First-principles data

HSE06@PBE predicts that cadmium thiogallate (CdGa2S4) (under uniaxial strain of -3% in the [100] direction) has a calculated minimum direct energy gap of 3.095 eV. Experimentally, unstrained CdGa2S4 (thiogallate, I-4) has a smallest direct gap of 3.25 eV (300 K, forbidden transition, optical).

LDA gives In3Al3PAs5 (P3m1) (+3% (0001) biaxial strain, out-of-plane dimension fixed) a calculated minimum direct energy gap of 0.286 eV.

PBEsol predicts that B3PAsSb (P3m1) has a calculated minimum direct energy gap of 1.389 eV.

BLYP predicts that ZrSi2O6 (C222) has a calculated minimum direct energy gap of 5.186 eV.

B3PW91 gives MoSeTe (P63mc) (+0.5% biaxial strain in the (0001) plane) a calculated minimum direct energy gap of 2.203 eV.

HSE06 predicts that Ba3ZrTi2O9 (Pmm2) has a calculated minimum direct energy gap of 4.000 eV.

PBEsol predicts that Sr3HfTi2O9 (P4/mmm) (pressure: 2.5 GPa) has a calculated minimum direct energy gap of 2.068 eV.

r2SCAN+D3(BJ)-ATM gives Mg2GaVP4 (I-4) a calculated minimum direct energy gap of 0.746 eV.

PBE+D3(BJ) predicts that InGa3S4 (P3m1) has a calculated minimum direct energy gap of 1.256 eV.

LDA gives ZrI4 (C2/c) ((001)-plane biaxial strain: -2.25%) a calculated minimum direct energy gap of 1.555 eV.

HSE06@PBE predicts that Mg2GeSiO6 (Cc) (under uniaxial strain of +3.6% in the [010] direction, other dimensions fixed) has a calculated minimum direct energy gap of 5.497 eV.

HSE06@PBE predicts that PbB2SnO6 (R-3) has a calculated minimum direct energy gap of 5.419 eV.

GLLB-SC predicts that GeSi5N8 (Pm) ((010)-plane biaxial strain: -1.5%) has a calculated minimum direct energy gap of 6.702 eV.

HSE06@PBE gives LiAgGeS3 (P21) a calculated minimum direct energy gap of 2.892 eV.

PBE+SOC predicts that cubic ZrO2 (Fm-3m) has a calculated minimum direct energy gap of 3.736 eV. Experimentally, ZrO2 (monoclinic, P21/c) has a smallest direct gap of 5.3 eV (electron energy loss spectroscopy).

LDA gives Rb3CsCl3I (Pm-3m) (under uniaxial strain of +1% in the [110] direction) a calculated minimum direct energy gap of 4.372 eV.

GW (G0W0@PBEsol) predicts that Ga2Al2P3As (Amm2) (under uniaxial strain of +2.4% in the [010] direction) has a calculated minimum direct energy gap of 2.003 eV.

PBE predicts that CdS (P63mc) (fixed CdSe cell) has a calculated minimum direct energy gap of 0.778 eV. When unstrained CdS (P63mc) is measured, the band gap is 2.42 eV (bulk).

HSE06 predicts that PbTiO3 (Pm-3m) (on the lattice of PbCrO3) has a calculated minimum direct energy gap of 2.653 eV.

GW (G0W0@PBE) predicts that Ru4GeSi3 (R3) ((11-20)-plane biaxial strain: +2.4%) (remark: doubtful: the step to a band edge, which was taken from another method's bands, may not hold here) has a calculated minimum direct energy gap of 0.252 eV.

rVV10 gives Ge2Al2O5 (P-3m1) (remark: doubtful: the gap is so narrow that the bands may be crossed or inverted) a calculated minimum direct energy gap of 0.722 eV.

PBEsol+D3 gives PbSi2C3 (P3m1) (pressure: 6 GPa) (remark: doubtful: the gap is so narrow that the bands may be crossed or inverted) a calculated minimum direct energy gap of 1.627 eV.

HSE06@PBE gives SnZrN2 (Ima2) a calculated minimum direct energy gap of 2.230 eV.

r2SCAN+rVV10 predicts that BiTaF8 (Cmmm) (pressure: 1.5 GPa) has a calculated minimum direct energy gap of 3.424 eV.

WC gives CaAl2Si2-type BaCd2As2 (P-3m1) a calculated minimum direct energy gap of 0.255 eV. Experimentally, BaCd2As2 (P-3m1) has a band gap of 0.73 eV (powder, photoluminescence).

PBEsol gives LuBiAl2O6 (R3) ((0001)-plane biaxial strain: -1.2%) a calculated minimum direct energy gap of 2.888 eV.

mBJ gives Cs2PbGeO4 (C2) a calculated minimum direct energy gap of 3.646 eV.

LDA gives LuY2O4Cl (P4/mmm) a calculated minimum direct energy gap of 1.862 eV.

HSEsol gives InAlGa2N3P (Pm) a calculated minimum direct energy gap of 0.573 eV.

PBE gives Sc2InAl2N5 (R-3m) a calculated minimum direct energy gap of 1.716 eV.

PBE predicts that Ba3Ti2SnO9 (Cmmm) (-3% (001) biaxial strain, out-of-plane dimension fixed) has a calculated minimum direct energy gap of 2.474 eV.

HSE06@PBE predicts that ZrGeSi2O8 (C2) (-4.5% (100) biaxial strain, out-of-plane dimension fixed) has a calculated minimum direct energy gap of 6.348 eV.